At the DFT-PBEsol level, GaAlN<sub>2</sub> [P4/mmm, #123] ((001) plane strained biaxially by +2.4%, remaining dimensions unchanged) shows an elastic strain energy of 16.58 meV/atom and a direction-averaged in-plane stress σ<sub>ip</sub> (positive for tension) of 11.82 GPa.

Measurements on LuVO4 (I41/amd) at ambient pressure find a volume of 12.80 Å³/atom (298 K, diffraction). According to DFT (LDA), zircon-type lutetium orthovanadate (under an applied pressure of 6 GPa) has a cell volume per atom of 12 A^3/atom.